With r2SCAN meta-GGA, we obtain for a bromine dopant on a selenium site in cubic PdSe2 in Pa-3 (1 in every 16 substituted) a unit cell dimension a of 6.247 Å, a mean dopant-site bond length (CN = 4) of 2.776 Å and a per-atom volume change ΔV/V0 of 0.428 %. With DFT-LDA, we obtain for an arsenic dopant on a selenium site (next to 1 Hg and 5 Sn) in monoclinic SnHgSeTe in Pm (25% As doping, -1.6% biaxial strain in the (100) plane ({100} in the parent tetragonal cell)) a density of states N(E) averaged over approximately EF ± 0.4 eV of 0.352 states/eV per atom. With DFT-LDA, we obtain for a neutral oxygen vacancy in rutile GeO2 in P42/mnm (24-atom host supercell) a calculated widest band gap in the vicinity of the Fermi level of 1.394 eV and a calculated HOMO-LUMO energy gap ΔEHL of 1.394 eV. When undoped GeO2 (rutile, P42/mnm) is measured, the band gap is 4.68 eV (10 K, optical absorption). Calculations on a sheet of W2S3Se in P2/m (2 layers) with PBE+D3(BJ) yield a cleavage energy Ecl of 0.57 J m⁻². With PET-OMat-S (machine-learned potential), we obtain for the (1 1 0) surface plane of tetragonal Ru2IrNi2Al5 in P4mm (8.4-Å-thick slab) a specific surface energy of 1.88 J m⁻². Calculations on the (1 1 1) surface plane of cubic Ag3Zn in Pm-3m (11.5-Å-thick slab) with DFT (PBEsol) yield a density of states N(E) averaged over approximately EF ± 0.2 eV of 0.312 states/eV per atom. Calculations on the (10-10) surface plane of hexagonal CsCdBr3 in P63/mmc (6.6-Å-thick slab) with revTPSS yield an E_vac − E_CBM of 2.26 eV. With optB88-vdW, we obtain for a bismuth dopant on a zirconium site in hexagonal ZrN in P63/mmc (1 in every 18 substituted) a density of states N(E) averaged over approximately EF ± 0.4 eV of 0.283 states/eV per atom. With rSCAN, we obtain for Zr2CSn MAX phase a density of states N(E) averaged over approximately EF ± 0.4 eV of 0.368 states/eV per atom. With MACE-MPA-0 (machine-learned potential), we obtain for tetragonal MoGeSi in I4mm an average volume per atom of 14.5 Å^3/atom. Calculations on HfZr2TiSi4 in Pm with r2SCAN meta-GGA yield a density of states N(E) averaged over approximately EF ± 0.4 eV of 0.309 states/eV per atom. Calculations on trigonal GeC in P3m1 with DFT (PBEsol) yield a unit cell dimension a of 3.224 Å and a c of 13.20 Å. With DFT (PBE), we obtain for orthorhombic LiGeTaO5 in Pnma an E_f of -2.33 eV per atom. With PBE0@PBE, we obtain for the (010) surface of InGaAlAs3 in Imm2 (6.2 Å film) an E_vac − E_CBM of 4.16 eV. With HSE06@PBE, we obtain for the (0 0 1) surface plane of rutile HfO2 (6.4-Å-thick slab) a calculated smallest valence-to-conduction band gap at the same k-point of 5.834 eV. In the lab, bulk HfO2 (phase not stated) shows a smallest direct gap of 5.9 eV. With RPBE, we obtain for a neutral tellurium vacancy in a sheet of GaTe (36-atom supercell, Te-rich conditions) (remark: doubtful: it includes the strain energy of another functional's geometry) a formation enthalpy of 2.30 eV.